| formula | space group | case | method | volume [Å3/atom] | observed |
|---|---|---|---|---|---|
| NaLiFe2O4 | Cm | - | r2SCAN+U | 9.8 | - |
| Mn2AlTe4 | I-4, #82 | - | DFT (r2SCAN) | 32.0 | - |
| MnTeO4 | I4_1md, #109 | - | r2SCAN+U | 11.7 | - |
| TiPtCu | I4mm | - | DFT (r2SCAN) | 14.4 | - |
| Pt2B | Imm2, #44 | no spin | DFT (r2SCAN) | 13.3 | - |
| CsRuO3 | P-6m2 | - | r2SCAN+rVV10 | 17.4 | - |
| HfZr2O6 | C2/m, #12 | - | r2SCANh | 11.6 | - |
| ordered Cs0.75Rb0.25Sn | Cc, #9 | - | DFT (r2SCAN) | 48.2 | - |
| Cu2Ga4Te7 | C2 | - | DFT (r2SCAN) | 29.1 | - |
| LiMoO2 | P-1 | no spin | r2SCAN+U | 9.2 | - |
| RaTaCl7 | P312, #149 | - | DFT (PBE) | 39.2 | - |
| CsCr2F5 | C2/m, #12 | - | r2SCAN+U | 17.0 | - |
| LiAgO2 | C2/m, #12 | - | r2SCAN+rVV10 | 10.6 | - |
| bismuth cobaltite | Pnma, #62 | no spin | r2SCAN+U | 10.9 | - |
| potassium ferrite | R-3m, #166 | - | r2SCAN+U | 12.5 | KFeO2 (Pbca): volume = 15.55 Å³/atom (diffraction) |
| NdPtAl2Si | I4mm, #107 | - | DFT (PBE) | 19.2 | - |
| hexagonal Ti6Sn5 | - | - | DFT (r2SCAN) | 19.3 | volume = 19.16 Å³/atom (diffraction) |
| ZnThSnBr8 | P222, #16 | - | optB86b-vdW | 30.4 | - |
| TaRe2B6 | Cmcm | - | DFT (PBE) | 9.5 | - |
| Cr2SI2 | Fddd, #70 | - | r2SCAN+rVV10 | 29.5 | - |
| Rb2Ca2O3(O2)5 | Pm, #6 | - | DFT (r2SCAN) | 14.9 | - |
| Rb2NaAgF6 | Fm-3m, #225 | - | DFT (r2SCAN) | 16.0 | - |
| cubic cesium antimonide | Fm-3m, #225 | - | HSEsol | 46.2 | - |
| BaLaFe8 | P-3m1, #164 | - | DFT (r2SCAN) | 19.2 | - |
| Li2GaBO4 | Pmn2_1, #31 | - | DFT (r2SCAN) | 8.8 | - |
| LaNi12B6 | R-3m, #166 | - | DFT (PBE) | 10.4 | LaNi12B6 (Cmc21): volume = 10.37 Å³/atom (diffraction) |
| titanium trichloride | Pnnm, #58 | - | DFT (PBE) | 23.8 | TiCl3 (R-3): volume = 24.04 Å³/atom (diffraction) |
| KAuSe2 | P4/mbm, #127 | - | DFT (r2SCAN) | 27.9 | volume = 27.16 Å³/atom (diffraction) |
| TiTaS | P4/nmm, #129 | - | r2SCAN+rVV10 | 16.7 | - |
| CaY2S4 | Fd-3m, #227 | - | DFT (r2SCAN) | 27.1 | - |
| NbRe | Pm-3m, #221 | - | DFT (PBE) | 16.4 | - |
| calcium digermanide | P-3m1, #164 | - | DFT (r2SCAN) | 23.7 | - |